rVV10 run on Sn3GeO4 (No. 8), at p = 1 GPa finished: longest distance from Ge to its first shell of neighbours = 1.977 Å, change in volume = -3.497 %
PBE+D3(BJ) run on Sb8Te9 (No. 166) finished: volume = 31.3 Å³ per atom [measured: volume = 31.85 Å³/atom (293 K, diffraction)]
LDA run on In3Ga (No. 65), at p = 4 GPa finished: density of states within about 0.2 eV of the Fermi level = 0.400 states/eV per atom
r2SCAN+SOC run on W2Se3Te, sheet, +3.2% biaxial strain in its plane (remark: doubtful) finished: electron affinity = 3.98 eV
SevenNet-0 (machine-learned potential) run on potassium trifluoroargentate(II) (No. 140) finished: volume = 16.9 Å³ per atom [measured: KAgF3 (Cmmm): volume = 16.10 Å³/atom (diffraction)]
PET-OMAD-S+D3(BJ) (machine-learned potential) run on MoSSe (No. 187) finished: volume = 17.4 Å³ per atom
rSCAN run on Ti2HgN2 (No. 99), at p = 15 GPa finished: density of states within about 0.2 eV of the Fermi level = 0.370 states/eV per atom
LDA run on rock-salt cesium fluoride finished: hole mass (harmonic mean over directions) = 1.794 m_e
CHGNet 0.3.0 (machine-learned potential) run on BaSrHfTiO6 (No. 129), -2.25% biaxial strain parallel to (001), zero out-of-plane strain finished: energy relative to the unstrained cell = 17.88 meV/atom, mean in-plane stress, positive in tension = -9.935 GPa
PBE0@PBE run on LaAgSTe (No. 14), -1.6% (010) biaxial strain finished: theoretical smallest direct gap = 2.074 eV
r2SCAN+rVV10 run on Nb2WMoS8 (Pmm2) finished: theoretical band gap = 0.00 eV
GW (G0W0 from PBE) run on Ga3AlAs4 (No. 38), at p = 8 GPa finished: theoretical band gap = 1.67 eV [measured: Ga0.75Al0.25As (alloy, F-43m): band gap = 1.81 eV (film, 300 K, direct, reflectivity)]
LDA run on GeSi2N4 (P21/m), -1% biaxial strain in the (001) plane finished: longest distance from Si to its first shell of neighbours = 1.730 Å, strain normal to the (001) plane = 0.774 %
PBEsol run on NaLiNb2O6 (No. 146), -2.4% (0001) biaxial strain finished: volume = 11.0 Å³ per atom
HSE06 run on AlSc2N3 (No. 164) finished: theoretical smallest direct gap = 3.082 eV
PBE run on LiAg (P3m1), +3% uniaxial strain along [11-20] finished: volume = 17.6 Å³ per atom [measured: unstrained LiAg (Pm-3m): volume = 15.90 Å³/atom (diffraction)]
rev-vdW-DF2 run on HfMoPb2S4 (No. 187), +4.5% [1-100] uniaxial strain finished: theoretical band gap = 0.00 eV
PET-OMat-S (machine-learned potential) run on Hf4CN3 (No. 65), -0.75% [010] uniaxial strain finished: volume = 11.8 Å³ per atom
PBEsol run on Si2Ge (No. 194) finished: density = 4.495 g/cm³, mean distance to the nearest neighbour = 2.622 Å, lattice constant a = 4.577 Å, lattice constant c = 5.245 Å, mean distance from the Si site to its first shell of neighbours = 2.861 Å
r²SCAN run on W3S4Se2, two-dimensional (2D) nanosheet (remark: doubtful) finished: electron affinity = 3.62 eV
SevenNet-0 (machine-learned potential) run on Pd2Ni2SiGe3 (No. 6) finished: bulk modulus = 145 GPa
PBE run on Ga4TeSe2S (No. 8) finished: hole mass (harmonic mean over directions) = 0.346 m_e
MACE-MPA-0 (machine-learned potential) run on HfTi6C2N5 (No. 160), -2.4% (0001) biaxial strain finished: volume = 9.8 Å³ per atom
PET-MAD-S 1.6 (machine-learned potential) run on tantalum pentoxide (No. 59), +2% (100) biaxial strain finished: energy relative to the unstrained cell = 11.45 meV/atom, mean in-plane stress, positive in tension = 6.345 GPa